Fe₃Pt₂Ni₃ (Pmmm), +1.5% [100]/[010] shear strain; PBEsol; magnetic moment: 1.47 μB/atom
cesium strontium chloride (P1), +2.25% [100]/[010] shear strain; PBE; mean distance to the nearest neighbour: 3.072 Å; shortest distance from Cl to its first shell of neighbours: 2.854 Å; longest distance from Cl to its first shell of neighbours: 2.860 Å
ThPd2H2 (P6/mmm); r²SCAN; density: 10.94 g/cm³; mean distance to the nearest neighbour: 1.980 Å; lattice constant a: 4.661 Å; lattice constant c: 3.606 Å; mean distance from the Pd site to its 2 nearest neighbours: 1.803 Å
CsLi3S2 (P-3m1), +1% biaxial strain in the (0001) plane; r2SCAN+SOC; hole mass (harmonic mean over directions): 2.802 m_e
CuZnO₂ (P-4m2); LAK; calculated band gap: 0.00 eV
PbTi2SiO8 (P3m1); PBEsol (remark: doubtful); hole mass (harmonic mean over directions): 2.517 m_e
YSc₄AlN₆ (P4mm); PBE (remark: doubtful: it includes the strain energy of another functional's geometry); formation energy: -1.63 eV/atom
pyrochlore bismuth stannate (Fd-3m); PBEsol; hole mass (harmonic mean over directions): 3.268 m_e
Ir2NiCuAl4 (Cmmm); PBE; formation energy: -0.69 eV/atom
MgZn5O6 (Cm); rigid-ion Morse (force field); shear modulus (Hill average): 37.52 GPa; Young's modulus (Hill average): 103.6 GPa; Poisson's ratio (Hill average): 0.381; longitudinal speed of sound in a polycrystal: 6.068 km/s; transverse speed of sound in a polycrystal: 2.663 km/s; elastic Debye temperature: 394.4 K
NiCo₃Si₄ (R3); GFN1-xTB (tight binding); volume: 11.7 Å³/atom
ordered RbO₃I₀.₅Br₀.₅ (Cm); MACE-MPA-0 (machine-learned potential); bulk modulus: 16 GPa
STO (Amm2); PBEsol; volume: 11.8 Å³/atom [experiment: SrTiO3 (Pm-3m): volume 11.91 Å³/atom (diffraction)]
Al₃NPAs (P3m1); LDA (remark: without LO-TO splitting); highest zone-center phonon: 676 cm-1
ordered AlP₀.₅As₀.₂₅Sb₀.₂₅ (Pmm2), -1.5% strain applied along the [001] axis; GFN1-xTB (tight binding); energy relative to the unstrained cell: 0.823 meV/atom; uniaxial stress, positive in tension: -0.770 GPa
TaWNb (P3m1); PET-OMat-S (machine-learned potential); elastic constant C11: 248.3 GPa; elastic constant C12: 176.7 GPa; elastic constant C13: 155.8 GPa; elastic constant C33: 306.6 GPa; elastic constant C44: 6.38 GPa
InB₃N₄ (Imm2), at a pressure of 3 GPa; r2SCAN+rVV10; lattice constant a: 2.674 Å; lattice constant b: 12.35 Å; lattice constant c: 5.087 Å; density: 4.020 g/cm³; mean distance to the nearest neighbour: 1.519 Å
HgZnS2 (P3m1); Stillinger-Weber (force field) (remark: without LO-TO splitting); highest zone-center phonon: 450 cm-1
germania (C2/c), under biaxial strain of +0.8% in the (001) plane; PET-OMat-S (machine-learned potential); energy relative to the unstrained cell: 0.504 meV/atom; mean in-plane stress, positive in tension: 0.592 GPa
TaN (P63/mmc); PBEsol; density of states within about 0.2 eV of the Fermi level: 0.252 states/eV per atom; shear modulus (Hill average): 214.9 GPa; Young's modulus (Hill average): 536.4 GPa; elastic constant C11: 556.1 GPa; elastic constant C12: 294.9 GPa; elastic constant C13: 163.4 GPa [experiment: TaN (hcp): Young's modulus 575.6 GPa]
Sr₂PtTeO₆ (I4/m), at a pressure of 4 GPa; PBE (remark: doubtful: the gap is so narrow that the bands may be crossed or inverted); calculated band gap: 0.08 eV
indium monosulfide (Pnnm); PET-OMAD-S (machine-learned potential) (remark: doubtful: it relaxed to a cell whose proportions differ from the given one's by over 8%); volume: 23.1 Å³/atom [experiment: volume 23.29 Å³/atom (diffraction)]
aluminum arsenide, under biaxial strain of -4.5% in the (001) plane; LDA; volume: 21.5 Å³/atom [experiment: unstrained AlAs (F-43m): volume 22.67 Å³/atom (diffraction)]
Pb2HfTiO6 (P4mm); r²SCAN; calculated smallest direct gap: 3.273 eV